HfZr2CN2 [Immm] was studied in r2SCAN meta-GGA, where its computed band gap equals 0.0 eV.

Within MACE-MPA-0 (machine-learned potential), Pb substituting for In (site 1 of 5) in In5AlAs6 [P3m1] (1 in 15) is found to have a substitution energy of 1.0 eV.

GeSi2 [Cm] was studied in DFT (PBE), where its lattice constant a equals 20.41 Å, its b-axis lattice constant equals 3.931 Å, its lattice constant c equals 6.803 Å and its cell angle beta (conventional cell) equals 109.5 deg.

The (100) surface plane of Li3PS4 [I-42m] (slab thickness = 5.5 Å) was studied in DFT (PBEsol), where its ionization potential (IP) equals 5.7 eV.

The (110) surface of Pb2MgSeTe2 [I4mm] (6.3 Å film) was studied in r2SCAN meta-GGA, where its electron affinity equals 3.7 eV.

An isolated sheet of BiSbSe2Te [P2/m] (2 layers thick) was studied in HSE06@PBE, where its computed band gap equals 0.9 eV. As measured, bulk BiSbSe2Te (alloy, R-3m) has a band gap of 0.16 eV (300 K, onset of infrared transmittance).

Within DFT (PBE), the (100) surface plane of PtRu2GaAl2 [Cmmm] (slab thickness = 8.5 Å) is found to have a surface energy σ of 1.9 J/m2.

The (100) surface plane of PtBi2 [I4/mmm] (slab thickness = 5.1 Å) was studied in DFT (PBEsol), where its work function φ equals 4.1 eV.

Within LAK, substitutional P on the Te site in ordered HgS0.8Te0.2 [I-4m2] (1/5 substitution) (remark: doubtful: the moment doesn't fit the electron count, so bands are partly filled on this k-mesh) is found to have a total spin magnetic moment of the cell of 0.750 Bohr magnetons and a highest spin moment of any atom of 0.092 Bohr magnetons.

Within PBE+D3(BJ), GaSbTe3 [R3m] is found to have a lattice constant a of 4.121 Å, a lattice constant c of 29.11 Å, a crystallographic density Dx of 6.683 g/cm³, an average distance from each atom to its closest neighbor of 2.901 Å and an average spacing between adjacent layers of 9.703 Å.

Within DFT-LDA, a neutral Ag vacancy in Li3Ag [Fm-3m] (32-atom cell) is found to have a density of states N(E) averaged over approximately EF ± 0.4 eV of 0.365 states/eV per atom.

The (100) surface plane of PtPdSi2 [Pmn21] (slab thickness = 5.3 Å) was studied in DFT (PBEsol), where its density of states N(E) averaged over approximately EF ± 0.2 eV equals 0.392 states/eV per atom.

Pd3Au [Fm-3m] was studied in PET-MAD-S 1.6 (machine-learned potential), where its cell volume per atom equals 16 Å^3/atom.

ZrO2 [Pca21] was studied in rev-vdW-DF2 (remark: doubtful: it includes the strain energy of another functional's geometry), where its E_f equals -3.7 eV/atom. As measured, ZrO2 (phase not stated) has a formation enthalpy of -258.2 kcal/mol, or -3.732 eV/atom (298 K).

Within DFT (PBE), the (110) surface plane of ordered Ta0.5Nb0.5Ru [P4/mmm] (slab thickness = 6.4 Å) is found to have a density of states N(E) averaged over approximately EF ± 0.2 eV of 0.880 states/eV per atom.

Within DFT-LDA, the (001) surface plane of AgAl3 [C2/m] (slab thickness = 9.6 Å) is found to have a density of states N(E) averaged over approximately EF ± 0.2 eV of 0.360 states/eV per atom.

Within PBE+D3(BJ), an isolated sheet of BiVS2Se2 [Pm] (1 ML) is found to have an E_f of -0.4 eV/atom.

Within BLYP, substitutional Zn on the B site in CaB2H8 [P42/m] (x_Zn = 25%) (remark: doubtful) is found to have a total spin magnetic moment of the cell of 0.200 Bohr magnetons and a highest spin moment of any atom of 0.044 Bohr magnetons.

Within r2SCAN+rVV10, a sheet of Ti3SnS8 [P-3m1] (2 layers) (remark: doubtful: the gap is so narrow that the bands may be crossed or inverted) is found to have a computed lowest direct band-gap energy E_dir of 0.017 eV.

Within DFT (PBE), the neutral O vacancy (site 2 of 3) in LaYAl2O6 [Imm2] (60-atom supercell) is found to have a computed max. energy gap near EF of 2.502 eV and a computed E_LUMO − E_HOMO of 1.660 eV.

Within MACE-MPA-0 (machine-learned potential), Al2NP [Pmc21] is found to have a cell volume per atom of 15 Å^3/atom.

V2SnGeH2 [Pmm2] was studied in DFT (PBEsol), where its cell volume per atom equals 11 Å^3/atom.

The (11-20) surface plane of CoNiAs2 [P-3m1] (slab thickness = 7.2 Å) was studied in vdW-DF-C09, where its work function φ equals 4.9 eV.

A neutral Hf self-interstitial in Hf2IrAgSn2 [R3m] (24-atom supercell) was studied in BLYP (remark: doubtful: the moment doesn't fit the electron count, so bands are partly filled on this k-mesh), where its total spin magnetic moment of the cell equals 1.556 Bohr magnetons and its highest spin moment of any atom equals 0.367 Bohr magnetons.

Within MACE-MPA-0 (machine-learned potential), Co3Si2 [P-6m2] is found to have a cell volume per atom of 12 Å^3/atom.

A sheet of MoS2 was studied in DFT (PBE), where its ionization potential (IP) equals 5.9 eV.

AlIn2BN4 [Cm] was studied in DFT (PBE), where its crystallographic density Dx equals 5.714 g/cm³, its average distance from each atom to its closest neighbor equals 1.802 Å, its lattice constant a equals 11.47 Å, its b-axis lattice constant equals 3.211 Å, its lattice constant c equals 5.658 Å and its cell angle beta (conventional cell) equals 115.6 deg.

Within DFT-LDA, the (010) surface plane of GaAl3As3Sb [Cm] (slab thickness = 10.2 Å) is found to have a computed band gap of 0.6 eV.

Within PET-OMAD-S (machine-learned potential), ScNbSi2 [Pmc21] is found to have a bulk modulus B of 138 GPa.

Within DFT-LDA, an isolated sheet of gamma-InSe [R3m] (2 layers thick) is found to have an electron affinity of 4.7 eV. Experimentally, InSe (layered, R3m) has an electron affinity of 4.45 eV (few layers).

Within PBE+D3(BJ), a neutral Pt vacancy (next to 2 S and 4 Se) in TaPt3S2Se6 [Pm] (36-atom cell) is found to have a density of states N(E) averaged over approximately EF ± 0.4 eV of 0.347 states/eV per atom.

The (010) surface plane of AgTlTe [Pnma] (slab thickness = 9.7 Å) was studied in HSE06@PBE, where its computed band gap equals 1.5 eV.